* WGeSi [Cm], +3% [010] uniaxial strain: MACE-MPA-0 (machine-learned potential) volume 14.7 Å³/atom
* WSeTe, isolated sheet, isotropic in-plane strain of -2.4%: DFT-r2SCAN computed band gap 1.48 eV
* VZr₂C [P6₃/mmc]: SevenNet-0 (machine-learned potential) bulk modulus 93 GPa
* SrKCO₃F [P6̄m2], -0.75% [0001] uniaxial strain: DFT-PBEsol (remark: doubtful) hole mass (harmonic mean over directions) 1.808 m_e
* Mo₇WN₈ [P3m1]: DFT-PBEsol elastic constant C33 774.0 GPa, elastic constant C44 290.8 GPa, Poisson's ratio (Hill average) 0.245, longitudinal speed of sound in a polycrystal 8.118 km/s, transverse speed of sound in a polycrystal 4.716 km/s, elastic Debye temperature 726.8 K
* AlB₃N₃P [Cm], under biaxial strain of +1% in the (001) plane: DFT-PBEsol (remark: doubtful) mean electron mass 0.74 m_e
* SnNbSe₂Te₂, isolated sheet, isotropic in-plane strain of +1.2%: SevenNet-l3i5 (machine-learned potential) energy relative to the unstrained cell 1.721 meV/atom, mean in-plane stress, positive in tension 0.509 N/m
* SiH [P3̄m1], under biaxial strain of -3% in the (0001) plane: r2SCAN+D3(BJ) lattice constant a 3.745 Å, density 1.565 g/cm³, mean distance to the nearest neighbour 1.486 Å, shortest distance from H to its first shell of neighbours 1.486 Å, longest distance from H to its first shell of neighbours 1.486 Å, strain normal to the (0001) plane 2.879 %; vs experiment: unstrained SiH (P-3m1): a = 3.83, c = 5.4 Å (diffraction)